Task: estimate the r2SCAN+rVV10 result for Na2In2SnO6 (C2/m).
Answer: calculated direct gap E$_g$^dir 2.88 eV

Task: estimate the HSE06 result for TlBiO$_3$ (R3c, #161).
Answer: calculated direct gap E$_g$^dir 2.76 eV

Q: What does HSE06 give for matlockite-type calcium fluoride bromide?
A: The calculated direct gap E$_g$^dir is 6.61 eV.

Task: estimate the PBE0 result for Cs$_6$LaSc(AsO$_4$)$_4$ (C2/m, #12).
Answer: calculated direct gap E$_g$^dir 6.49 eV and mass per unit volume 4.79 g/cm3

Task: estimate the HSE06 result for CuPN$_2$ (I-42d, #122).
Answer: calculated direct gap E$_g$^dir 3.72 eV, mass per unit volume 5.30 g/cm3 and formation energy with respect to competing phases -13 meV/atom

Q: What does r2SCAN+rVV10 give for RbKZrO$_3$ (C2/c, #15)?
A: The calculated direct gap E$_g$^dir is 4.09 eV.

Task: estimate the HSE06 result for Tl$_3$SbO$_3$ (P-3, #147).
Answer: calculated direct gap E$_g$^dir 1.75 eV

Task: estimate the HSE06 result for Hg2TiO4 (Fddd).
Answer: calculated direct gap E$_g$^dir 3.34 eV

Task: estimate the HSE06 result for P-phase sodium metaniobate (Pbcm, #57).
Answer: calculated direct gap E$_g$^dir 3.87 eV
As measured, it has a smallest direct gap of 4.45 eV (295 K, spectroscopic ellipsometry).

Q: What does r2SCAN+U give for CrVO$_5$ (C2, #5)?
A: The calculated direct gap E$_g$^dir is 1.50 eV.

Q: What does HSE06 give for Na2PbF6 (P-31m)?
A: The calculated direct gap E$_g$^dir is 5.72 eV.

Q: What does HSE06 give for Hg$_7$P$_4$Cl$_6$ (Pa-3, #205)?
A: The calculated direct gap E$_g$^dir is 2.98 eV.